Compound; Space group; System; Functional; Volume [Å³ per atom]; experiment
In₆N₃PAs₂; No. 156; -; DFT (PBEsol); 21; -
Mn₂CoFe₃; No. 12; (001) in-plane biaxial strain of +0.8%; CHGNet 0.3.0 (machine-learned potential); 11; -
cadmium(II) sulfide; No. 160; -; HSE06 hybrid DFT; 25; CdS (F-43m): volume = 24.81 Å³/atom (diffraction)
Zn₃Mg₂S₄Se; No. 44; -; HSE06 hybrid DFT; 21; -